Simulation summary

Q: What does DFT-r2SCAN give for SbO(PO4) [C2/c]?
A: The incompressibility is 101 GPa.

Task: estimate the r²SCAN, against HSE06's band edges result for gold substituting for zinc (Au_Zn) in Zn2SiO4 phase IV.
Answer: donor energy level below the bottom of the conduction band 2.98 eV, acceptor CTL w.r.t. VBM 2.50 eV and energy separation between the deepest defect level and the nearest band edge 2.15 eV

Q: What does DFT-r2SCAN give for ScTa2Al4 [I4/mmm]?
A: The electrical resistivity at 300 K is 19.6 micro-ohm cm.

Task: estimate the DFT-r2SCAN result for V2FeB2 [P4/mbm] (transition: Néel).
Answer: ΔE (magnetically ordered → spin-disordered) 43 meV per spin, proportion of spin magnitude preserved under magnetic disorder 97 % and pressure change ΔP induced by magnetic disorder -0.1 GPa

Q: What does r²SCAN+rVV10 give for In4Se3S2 [C2/m]?
A: The density is 5.76 g/cm³, the ΔE vs. competing phases is 58 meV per atom, the cohesive energy per atom is 3.39 eV atom⁻¹ and the density of states at the Fermi energy is 0.22 per eV per atom.

Task: estimate the DFT-r2SCAN result for a (114)-oriented surface of MgNiIn4 [I4/mcm] (no spin).
Answer: vacuum work function 4.08 eV

Task: estimate the DFT-r2SCAN result for ThPtGa3 [I4mm].
Answer: density 10.90 g/cm³, ΔE vs. competing phases -45 meV per atom, cohesive energy per atom 4.88 eV atom⁻¹ and density of states at the Fermi energy 0.23 per eV per atom

Task: estimate the HSE06+D3 result for Cd2Sn2As3P [C2].
Answer: calculated minimum direct band gap 0.66 eV, calculated E_gap with SO coupling 0.60 eV, density 5.64 g/cm³ and ΔE vs. competing phases 2 meV per atom

Task: estimate the DFT-HSE06 result for Li6CaCl8 [Fm-3m].
Answer: calculated minimum direct band gap 7.50 eV

Task: estimate the G₀W₀@r²SCAN result for Sr2SnO4 [P42/ncm].
Answer: calculated G₀W₀ gap 5.32 eV
When Sr2SnO4 (Cmce) is measured, the optical gap is 4.6 eV (roughly, at an unstated temperature, by optical absorption).

Q: What does GW (G₀W₀@r²SCAN) give for coesite (SiO2) [C2/c] (start: r²SCAN)?
A: The calculated E_gap is 9.54 eV.
When SiO2 (phase not stated) is measured, the band gap is 9.0 eV (indirect).

Task: estimate the DFT-r2SCAN result for YAgSb2 [P4/nmm].
Answer: shear modulus G 33 GPa and modulus of elasticity in tension 85 GPa

Q: What does DFT-r2SCAN give for PtSe [P42/mmc]?
A: The clamped-ion permittivity ε_∞ computed with the r2SCAN functional is 14.23.

Task: estimate the DFT-r2SCAN result for Na3AuGe4 [Pmmn].
Answer: density 4.79 g/cm³, ΔE vs. competing phases 17 meV per atom and cohesive energy per atom 2.99 eV atom⁻¹

Task: estimate the the study of a defect (r²SCAN, against HSE06's band edges) result for N vacancy in MgIn2N2 [R-3m].
Answer: mid-gap defect formation energy in the most favourable chemical-potential limit 0.34 eV

Task: estimate the RPBE result for the (11-23) surface of Hf3O [R-3c].
Answer: E_ads(N) from RPBE -2.98 eV

Q: What does DFT-HSE06 give for Zn4SeS3 [I-42m]?
A: The calculated minimum direct band gap is 3.14 eV and the calculated E_gap with SO coupling is 3.08 eV.

Q: What does HSE06+D3 give for Ga3(BN4O12)(NO2)4(NO3)12 [I-4]?
A: The formation enthalpy is -0.40 eV atom⁻¹.

Q: What does r²SCAN+rVV10 give for Zr2AuSb4 [P-4m2] (no spin)?
A: The cell volume per atom is 23.9 Å³/atom.

Task: estimate the DFT-r2SCAN result for KNd(SO4)2 [C2/m].
Answer: formation enthalpy -2.26 eV atom⁻¹

Q: What does DFT-r2SCAN give for a (0001)-oriented surface of SrAg5 [P6/mmm]?
A: The surface energy γ is 0.85 J/m^2.

Q: What does DFT-HSE06 give for Li8TaNb7O24 [R3]?
A: The calculated E_gap is 5.04 eV.

Task: estimate the DFT-HSE06 result for Ca7Zr4ReO16 [P1].
Answer: calculated E_gap 1.97 eV

Q: What does r²SCAN0 give for Ca23Hf4SnO32 [Amm2]?
A: The formation enthalpy is -3.27 eV atom⁻¹.